{"formula": "BiMn₂O₅", "sg": "#55", "xc": "r2SCAN+U, with HSE06's ε∞", "ε(0)": 26}
{"formula": "Ba2GdInSe5", "sg": "Cmc21", "measured": "band gap = 2.24 eV (diffuse reflectance)", "xc": "r2SCAN0", "theoretical bandgap energy [eV]": 3.0}
{"formula": "rutile nickelous fluoride", "measured": "volume = 11.11 Å³/atom (diffraction)", "xc": "r²SCAN", "cell volume per atom [Å³ per atom]": 11}
{"formula": "FeO₄V₂", "sg": "#227", "xc": "r2SCAN+D3", "remark": "D3 may have made this false", "incompressibility [GPa]": 210}
{"formula": "L12 AlZr₃", "xc": "MS2", "formation energy per atom [eV/atom]": -0.3}
{"formula": "La₂S₅Zr", "sg": "#62", "xc": "HSE06", "theoretical bandgap energy [eV]": 1.9}
{"formula": "B₃Ca₅FO₉", "sg": "#8", "xc": "HSE06+D3", "theoretical Eg (direct) [eV]": 6.15}
{"formula": "marcasite-type iron diselenide", "sg": "#58", "xc": "OFR2", "total magnetic moment per atom [μ_B/atom]": 0.0}
{"formula": "honeycomb sodium iridate", "xc": "r2SCANh", "formation energy per atom [eV/atom]": -1.4}
{"formula": "rhombohedral cesium tribromogermanate", "sg": "#160", "xc": "BEEF-vdW", "formation energy per atom [eV/atom]": -1.2}
{"formula": "beryllonite (sodium beryllium phosphate)", "sg": "#14", "xc": "PBE", "lattice parameter along the a axis [Å]": 8.237, "lattice parameter b [Å]": 7.909, "c lattice constant [Å]": 16.549, "β [deg]": 119.76}
{"formula": "CeCu₂Si₂", "sg": "#139", "measured": "a = 4.1, c = 9.91 Å (X-ray powder diffraction)", "xc": "rVV10", "lattice parameter along the a axis [Å]": 4.115, "c lattice constant [Å]": 9.857}